First-principles data

| Formula | Symmetry | Case | Theory | Remark | Result | expt. |
|---|---|---|---|---|---|---|
| D019 GaFe3 | - | spins 120° order | HSE06 | - | density of states N(E) averaged over approximately EF ± 0.2 eV 0.303 states/eV per atom; maximum local spin moment 2.811 μB | GaFe3 (Fm-3m): ordered moment = 1.5 μB (for Fe, 298 K, site A) |
| MnMoS4Cl | P4/nmm | - | rVV10 | - | calculated VBM–CBM gap 0.0 eV | - |
| C5H6N2O5 | P-1 | +1.2% biaxial strain in the (001) plane | r2SCAN+rVV10 | - | orientationally averaged effective hole mass (harmonic average) 2.118 m₀ | - |
| Heusler Co2MnGa | Fm-3m | -2.4% uniaxial strain along [110] | PBEsol | - | mass density 9.090 g/cm3; average nearest-neighbour interatomic distance 2.417 Å; shortest Ga nearest-neighbour distance 2.419 Å; longest Ga bond length in the first coordination shell 2.447 Å; ⟨ε⊥⟩ 0.802 % | - |
| MoPt2-type Ni2V | - | +1.2% biaxial strain in the (001) plane | HSE06 | - | density of states N(E) averaged over approximately EF ± 0.2 eV 0.628 states/eV per atom; average band velocity magnitude at EF 4.857 10⁵ m/s; strain-induced change in total energy 4.138 meV atom⁻¹; mean biaxial stress (tension positive) 4.867 GPa | - |
| Ga3Zn | #123 | +1% uniaxial strain along [110] | PBEsol | doubtful | strain-induced change in total energy 0.405 meV atom⁻¹ | - |
| SnIn2Cu2Sb | #160 | - | r2SCAN | - | cell volume per atom 22 Å^3/atom | - |
| BaGe2As2 | #105 | +3% shear strain between [001] and [100] | PET-OMAD-S (machine-learned potential) | - | strain-induced change in total energy 2.036 meV atom⁻¹; σ_shear 0.840 GPa | - |
| Sc6SnTe4S | C2/m | on the lattice of Sc6GeTe4S | PBEsol | - | calculated VBM–CBM gap 0.0 eV | - |
| Li2TiF6 | P42/mnm | +0.8% biaxial strain in the (100) plane | r2SCAN | - | length of lattice vector c 8.924 Å; mass density 3.081 g/cm3; average nearest-neighbour interatomic distance 1.904 Å; shortest F nearest-neighbour distance 1.879 Å; longest F bond length in the first coordination shell 2.064 Å; strain component in the direction normal to (100) -0.736 % | unstrained Li2TiF6 (P42/mnm): a = 4.63, c = 8.935 Å (diffraction) |
| Ga3Co7 | #12 | - | PBEsol | without LO-TO splitting | highest optical phonon frequency at Γ 288 cm⁻¹ | - |
| NiPtCo3Ru5 | #99 | - | WC | - | net magnetization 0.3 Bohr magnetons per atom | - |
| GaCuMg4 | #97 | at 4 GPa | WC | - | cell volume per atom 18 Å^3/atom | - |
| ScGeBiTe4 | - | 2D form, +1% biaxial strain in its plane | GW (G₀W₀@PBEsol) | doubtful: the step to a band edge, which was taken from another method's bands, may not hold here | calculated VBM–CBM gap 1.3 eV | - |
| NiCrGe | #194 | - | PET-OMat-S (machine-learned potential) | not the ground state | ΔHf -0.1 eV/atom | - |
| Ca2ZrTaO6 | Fm-3m | - | HSE06 | - | cell volume per atom 13 Å^3/atom | - |
| Ti3NbMn4 | Pmmm | - | r2SCAN | - | cell volume per atom 13 Å^3/atom | - |
| C5H5N3O | #2 | at 2 GPa | r2SCAN+D3(BJ) | - | calculated VBM–CBM gap 2.3 eV | - |
| Sn2Co4CuMn | #123 | -0.75% biaxial strain in the (001) plane | PBEsol | - | density of states N(E) averaged over approximately EF ± 0.4 eV 1.017 states/eV per atom; spin polarization near the Fermi level -19.92 %; maximum local spin moment 2.989 μB; strain-induced change in total energy 0.159 meV atom⁻¹; mean biaxial stress (tension positive) -0.371 GPa | - |
| VSnF5 | #71 | spins alternating (001) planes | LDA+U | - | net magnetization 0.0 Bohr magnetons per atom | - |
| NbWCo9Cu | R3m | - | PBEsol | - | lowest optical phonon frequency at Γ (imaginary shown as negative) 111.6 cm⁻¹ | - |
| Rb2GeBr4 | #139 | - | WC | - | elastic tensor component C33 35.53 GPa; elastic tensor component C44 3.59 GPa; Poisson's ratio (Hill) 0.325; polycrystalline longitudinal elastic wave velocity vl 2.809 km s⁻¹; aggregate shear-wave velocity VS 1.430 km s⁻¹; θD from elastic constants 144.2 K | - |
| Ta2ReTe3S3 | Cm | - | optPBE-vdW | - | density of states N(E) averaged over approximately EF ± 0.2 eV 0.351 states/eV per atom | - |
| Pd5MnLi4 | #123 | - | r2SCAN | not the ground state | cell volume per atom 13 Å^3/atom | - |
| Co5CuMo2 | #38 | - | MACE-MPA-0 (machine-learned potential) | - | lowest optical phonon frequency at Γ (imaginary shown as negative) 120.3 cm⁻¹ | - |
| NiCa3N3 | #63 | - | r2SCAN | - | calculated VBM–CBM gap 0.0 eV | - |
| Hf7TaN4 | #156 | - | HSE12s | - | cell volume per atom 15 Å^3/atom | - |
| Ni3CoGeSi3 | #146 | - | SevenNet-l3i5 (machine-learned potential) | - | cell volume per atom 12 Å^3/atom | - |
| PdCo2Fe | #123 | - | EAM (force field) | - | lowest optical phonon frequency at Γ (imaginary shown as negative) 157.5 cm⁻¹ | - |
| GaAlMo4W2 | #2 | Pmmm order | r2SCAN+SOC | - | calculated VBM–CBM gap 0.0 eV | - |
| Ni3Co3Pd | #160 | - | PBEsol+DMFT | - | highest long-lived on-site d-electron moment in the paramagnetic (PM) phase 1.309 μB; max. d-shell μ_inst 1.789 μB; quasiparticle mass enhancement 1/Z 2.754 | - |
| Li2O | Fm-3m | - | MACE-MPA-0 (machine-learned potential) | - | compression modulus 84 GPa | bulk modulus = 89 GPa (room temperature or extrapolated to static limit) |